First-principles data

LiC6 (R-3m); r2SCAN; shear modulus: 125 GPa; E-modulus: 298 GPa
3R-AlCuO2, temperature: 300, grain: 20, mass of: Cu, mass: 23.0; Boltzmann equation in r²SCAN, with Cu's mass set to 23; κl,avg (T = 300 K, grain size 20 nm, BTE/r2SCAN, mass of one species altered): 19.11 W/mK
MgCuS2 (R3m), (01-15) face; r2SCAN; γ_surf: 0.50 J/m²
Ac3S4 (Pnma); r²SCAN+rVV10; atomic volume: 28.2 Å3/atom
HfPb2O4 (Pbam), (210) face; r2SCAN; γ_surf: 0.37 J/m²
TcMo2 (P42/mmc); r²SCAN+rVV10; net magnetization: 0.00 μB per atom
AlCo2Si2 (P-4c2); r2SCAN; net magnetization: 0.19 μB per atom
HgKSbTe3 (P21/c); r2SCAN; crystal density: 5.72 g/cc; energy above the convex hull of competing phases: -9 meV per atom; cohesive energy (E_coh): 2.26 eV per atom
AlFe4Si3 (R-3m); r2SCAN; net magnetization: 0.00 μB per atom
cubic perovskite TiEuO3; r2SCAN (remark: the magnetic order is undecided); maximum on-site magnetic moment: 6.66 μB; saturation magnetisation μ_0M_s: 0.00 T; energy of the lowest non-ferromagnetic order relative to the ferromagnetic state: -4 meV per magnetic atom; vs measured: TiEuO3 (I4/mcm): saturation moment per atom = 1.386 μB (powder, in a saturating field, 1.3 K, saturation magnetisation above 1.4 T)
Ta4Hf4Ba3O21 (P3c1), temperature: 300; r2SCAN; Γ_4ph/Γ_total of heat-carrying phonons at room temperature (r2SCAN, BTE): 19.2 %; κ-weighted median phonon MFP (r2SCAN, BTE, 300 K): 2.8 nm
BaCuF4 (I4/mcm); r²SCAN+U; shear modulus: 15 GPa; E-modulus: 43 GPa